{"compound": "Pt2Si", "space_group": "I4/mmm", "system": "compare: elements", "method": "DFT (LDA)", "volume in LDA [Å³ per atom]": 15.01, "formation energy in LDA [eV per atom]": -0.756, "measured": "volume = 15.49 Å³/atom (diffraction), formation enthalpy = -213 kJ/mol (298 K)"}
{"compound": "LuAsOBr", "space_group": "P-3m1", "method": "DFT (r2SCAN)", "formation energy [eV per atom]": -2.36}